Computed values

monoclinic RuAsTe (P21/c, no. 14) by hybrid DFT (HSE06) → computed band gap 1.71 eV
orthorhombic potassium tritelluride (K2Te3) (Pnma, no. 62) by r2SCAN+rVV10 → computed band gap 0.82 eV
tetragonal ordered HgTe0.75S0.25 (P-4m2, no. 115) by hybrid DFT (HSE06) → computed band gap 0.00 eV
cubic Mo3Cr (Fm-3m, no. 225) by DFT (r2SCAN) → computed band gap 0.00 eV
monoclinic lithium sulphate (Li2SO4) (P21/c, no. 14) by hybrid DFT (HSE06) → computed band gap 7.90 eV
CaScIn (P63/mmc) by DFT (r2SCAN) → computed band gap 0.00 eV
MgSc2Te4 (Fd-3m) by an optimally tuned hybrid with spin-orbit coupling → computed band gap 1.24 eV
olivine-type NaTmGeO4 by hybrid DFT (HSE06) (remark: 4f levels left out) → computed band gap 5.55 eV
rhombohedral Zr2NiAl3 (R-3m, no. 166) by DFT (PBEsol) → computed band gap 0.00 eV
beta-strontium cyanamide by G0W0 with spin-orbit coupling → computed band gap 5.50 eV
tetragonal In2SiO5 (I41/amd, no. 141) by hybrid DFT (HSE06) → computed band gap 4.04 eV
orthorhombic SrZn2O3 (Pmn21, no. 31) by hybrid DFT (HSE06) → computed band gap 3.24 eV
elpasolite cesium sodium bismuth chloride by hybrid DFT (HSE06) → computed band gap 4.68 eV [experiment: optical gap = 3.1 eV (powder, diffuse reflectance)]
chalcopyrite BeSnAs2 (I-42d, no. 122) by G0W0 with spin-orbit coupling → computed band gap 1.40 eV
rhombohedral Ag3SnTe3 (R-3, no. 148) by hybrid DFT (HSE06) → computed band gap 0.00 eV
tetragonal Ga2BiP (I-42d, no. 122) by hybrid DFT (HSE06) → computed band gap 0.55 eV